Computed values

## MgScAuCu [F-43m, no. 216]
revTPSS results
heat of formation: -0.44 eV/atom

## Cd2HgZnSe3S [Pmm2], +2.4% biaxial strain in the (001) plane, other dimensions held
Stillinger-Weber (force field) results
lowest ω<sub>opt</sub>(Γ) (< 0 if imaginary): 62.91 1/cm

## NaICl2 [C2/c], -1% biaxial strain in the (001) plane
MACE-MPA-0 (machine-learned potential) results
remark: without LO-TO splitting
highest Γ-point phonon frequency: 274 1/cm

## Mg<sub>2</sub>PbSiSb<sub>4</sub> [I-4, no. 82], -0.8% (001) biaxial strain
GGA-PBEsol results
volume: 32.6 Å³/atom

## ordered HfSi<sub>0.5</sub>Ge<sub>0.5</sub> [Amm2, no. 38]
PET-OMAD-S (machine-learned potential) results
remark: without LO-TO splitting
highest Γ-point phonon frequency: 340 1/cm

## Ba<sub>2</sub>SH<sub>2</sub> [P-3m1, no. 164], external pressure of 3 GPa
HSE results
calculated minimum vertical band gap: 3.261 eV

## ordered Si<sub>0.5</sub>Ge<sub>0.25</sub>Sn<sub>0.25</sub> [P3m1, no. 156], external pressure of 0.5 GPa
r²SCAN results
relative volume variation: -0.685 %

## Al (aluminium), ε_[111] = -1.2%, uniaxial
HSE results
calculated band-gap energy: 0.00 eV
lab value: unstrained Al (Fm-3m): band gap = 0 eV (a metal, no gap)

## RaSr2Se3 [P-3m1], +2% biaxial strain in the (11-20) plane
M05-2X results
calculated minimum vertical band gap: 5.480 eV

## PdZnIn4 [P4/mmm]
PET-OMat-S (machine-learned potential) results
bulk modulus B: 46 GPa

## CoPt<sub>3</sub> [Pm-3m, no. 221], applied [110]–[001] shear of +1.2%
PET-OMat-S (machine-learned potential) results
lowest ω<sub>opt</sub>(Γ) (< 0 if imaginary): 104.0 1/cm

## BiAsSe3 [R3m], at 2 GPa
r²SCAN+D3(BJ) results
unit-cell parameter a: 3.916 Å
cell length c: 27.82 Å
ρ: 7.023 g/cm^3
mean NN distance: 2.742 Å
minimum distance from Se to its nearest neighbors: 2.637 Å
longest Se–neighbour distance in the first coordination sphere: 3.017 Å

## CdPdAu<sub>6</sub> [I4/mmm, no. 139], external pressure of 4 GPa
GGA-PBEsol results
remark: doubtful
DOS near E<sub>F</sub> (about ±0.2 eV): 0.301 states/eV per atom

## MoP (molybdenum monophosphide) [P-6m2, no. 187]
OFR2 results
DOS near E<sub>F</sub> (about ±0.2 eV): 0.396 states/eV per atom
⟨v<sub>F</sub>⟩: 6.082 10⁵ m/s

## MgCd<sub>3</sub>Zn<sub>2</sub>Se<sub>6</sub> [P3m1, no. 156], +2.4% equibiaxial strain in (11-20), other strain components zero
HSE results
mean NN distance: 2.599 Å
minimum distance from Se to its nearest neighbors: 2.512 Å
longest Se–neighbour distance in the first coordination sphere: 2.711 Å

## Cs3Ag2I [P4/mmm]
rev-vdW-DF2 results
volume: 46.2 Å³/atom

## Sr3NF3 [P21/m]
PET-MAD-S 1.6 (machine-learned potential) results
lowest ω<sub>opt</sub>(Γ) (< 0 if imaginary): 56.50 1/cm

## ordered Al<sub>0.25</sub>In<sub>0.75</sub>P [P-43m, no. 215], ε_[111] = -1%, uniaxial
GGA-PBEsol results
remark: without LO-TO splitting
highest Γ-point phonon frequency: 400 1/cm

## NbCuCo<sub>4</sub> [F-43m, no. 216]
PET-OMat-S (machine-learned potential) results
heat of formation: -0.04 eV/atom

## In<sub>3</sub>Al<sub>3</sub>N<sub>2</sub>As<sub>4</sub> [P3m1, no. 156]
r²SCAN results
calculated band-gap energy: 0.00 eV

## Au<sub>2</sub>Ga<sub>2</sub>Se<sub>3</sub>Te [C2, no. 5]
r²SCAN0 results
calculated band-gap energy: 1.78 eV

## HfPdZn2 [F-43m]
r²SCAN results
DOS near E<sub>F</sub> (about ±0.2 eV): 0.378 states/eV per atom
⟨v<sub>F</sub>⟩: 5.149 10⁵ m/s
unscreened plasma energy averaged over polarisation directions: 4.247 eV
product of resistivity and electron mean free path, averaged over directions: 15.75 10⁻¹⁶ Ω m²

## BaSn<sub>2</sub>Te<sub>3</sub> [P-3m1, no. 164]
BLYP results
electron effective mass: 0.19 m₀

## Au<sub>3</sub>Cu [Pm-3m, no. 221]
r²SCAN+SOC results
volume: 16.0 Å³/atom
lab value: volume = 15.76 Å³/atom (diffraction)